Crystal, Symmetry, Case, Functional, Remark, Result, experiment
AuI, P4₂/ncm, -, r2SCAN+rVV10, -, mean atomic volume 31.9 Å³ per atom, volume 32.48 Å³/atom (diffraction)
cubic Hf3N4, I-43d, -, r2SCANh, -, mean atomic volume 10.7 Å³ per atom, volume 10.75 Å³/atom (diffraction)
Laves phase CsBi₂, -, -, BLYP, -, longitudinal elastic wave velocity 2.09 km s⁻¹; shear-wave speed 1.00 km s⁻¹; Debye temperature TD 95.2 K, "Debye temperature 123 K (single crystal, calorimetric, low-temperature specific heat)"
Tl₂Cd₂(SO₄)₃, P2₁3, -, revPBE+D3, D3 may have made this false, ΔEf -1.34 eV per atom, -
MnV₂O₄, Fd-3m, -, SCAN, -, mean atomic volume 10.8 Å³ per atom, volume 11.04 Å³/atom (diffraction)
tetragonal CsAuBr₃ perovskite, I4/mmm, -, r2SCAN+rVV10, -, ΔEf -1.03 eV per atom, -
B2 NiAl, -, -, HSEsol, -, cell length a 2.844 Å, "a = 2.88 Å (B2, kappa-iii precipitate in cast nickel-aluminium bronze)"
dimorphite (As₄S₃), Pnma, -, r2SCAN0, -, ΔEf -0.14 eV per atom, -
chalcopyrite ZnSnP2, I-42d, -, SCAN, -, cell length a 5.636 Å; c 11.296 Å, a = 5.651 Å
Sn₄As₃, R-3m, -, optB86b-vdW, -, mean atomic volume 25.4 Å³ per atom, volume 24.76 Å³/atom (diffraction)
BaFe₁₂O₁₉, P6₃/mmc, -, MS2, -, ΔEf -1.51 eV per atom, -
gamma′-Ni₃Al, Pm-3m, -, revPBE+D3, -, cell length a 3.506 Å, a = 3.56 Å
alpha-Na₂B₄O₇, -, -, SCAN, -, ΔEf -2.55 eV per atom, "formation enthalpy -3291 kJ/mol, or -2.624 eV/atom (triclinic, 298 K)"
rock-salt NaBr, Fm-3m, -, SCAN, without LO-TO splitting, maximum zone-center phonon frequency (no LO-TO splitting) 146 cm-1, "NaBr (Fm-3m): highest zone-centre phonon 135 cm⁻¹ (film, far-infrared transmission)"
Ba₂ZnWO₆, Fm-3m, r²SCAN-relaxed geometry, G0W0 from r2SCAN, -, calculated minimum direct band gap 4.85 eV, -
Rb₄Ge(P₂S₆)₂, C2/c, cell and ions relaxed in r2SCAN+rVV10, HSE06, -, calculated VBM–CBM gap 3.16 eV, Rb4Ge(P2S6)2 (monoclinic): band gap 3.0 eV